Computed values

| Formula | Space group | Case | Functional | Remark | Calculated band-gap energy [eV] | observed |
|---|---|---|---|---|---|---|
| CoNi4Al5 | P3m1 | - | HSE06 | - | 0.00 | - |
| TaNbIr | Fmmm | - | HSEsol | - | 0.00 | - |
| Li4UO5 | I4/m | (001)-plane biaxial strain: +0.75% | HSE06 | - | 4.14 | - |
| rock-salt cadmium selenide | - | - | HSEsol | doubtful | 0.24 | CdSe (hexagonal, P63mc): band gap 1.74 eV |
| cubic potassium tantalate | - | +2.25% shear, axes [110] and [001] | DD-RSH-CAM | - | 4.21 | unstrained KTaO3 (Pm-3m): band gap 3.55 eV (295 K, spectroscopic ellipsometry) |
| Pt4In3Al | I4/mmm | - | HSE06 | - | 0.00 | - |
| Y3In4Al2 | C2/m | - | HISS | - | 0.00 | - |
| UO2Br | Cmcm | +2.4% strain along the [100] axis, no transverse cell relaxation | HSE06+D3(BJ) | - | 2.38 | - |